orthorhombic LiBePO₄ (space group Pnn2) was studied in r2SCAN+rVV10, where its net moment equals 0.00 μB/atom.
tetragonal LiAlSe₂ (space group I4̄2d) was studied in r2SCAN meta-GGA, where its volume equals 23.2 Å³/atom.
Within HSE06 hybrid DFT, tetragonal ThGeO₄ (space group I4₁/a) is found to have a theoretical least direct gap of 6.08 eV.
ThAgAsO (space group P4/nmm) was studied in HSE06 hybrid DFT, where its volume equals 18.2 Å³/atom.
Within r2SCAN, of the electrons alone, at long wavelengths, ScSiO2(PO4) (space group P1) is found to have a refractive index of 1.595 and a birefringence of 0.085.
Within PBEsol with the coupling to phonons, tetragonal SrAu₂Si₂ (space group I4/mmm) is found to have a Sommerfeld coefficient γ of 5.22 mJ/(mol K²).
Within the learned potential PET-OMATPES, at its own relaxed structure and not DFT's, trigonal YNi₂In₃Te₂ (space group P3̄m1) is found to have a volume in a learned potential, at its own relaxed structure of 24.41 Å³ per atom, a formation energy in a learned potential, at its own relaxed structures of -0.462 eV per atom and an energy above rivals in a learned potential, at its own relaxed structures of 251 meV per atom.
Within r2SCAN meta-GGA, B1 CsH is found to have a volume of 32.4 Å³/atom. When CsH (Fm-3m) is measured, the volume is 32.40 Å³/atom (diffraction).